HfCuNi3Zn (space group R3m) by HSE03+SOC => atomic volume 13 Å3/atom
CaWSe4 (space group I41/a) by PET-MAD-S 1.6 (machine-learned potential) => lowest ω_opt(Γ) (< 0 if imaginary) 41.84 cm-1
Li2AgSn (space group Fm-3m) by LDA => formation enthalpy -0.4 eV per atom
orthorhombic PtGe (space group Imm2) by r²SCAN => atomic volume 19 Å3/atom [lab value: PtGe (Pnma): volume = 16.14 Å³/atom (diffraction)]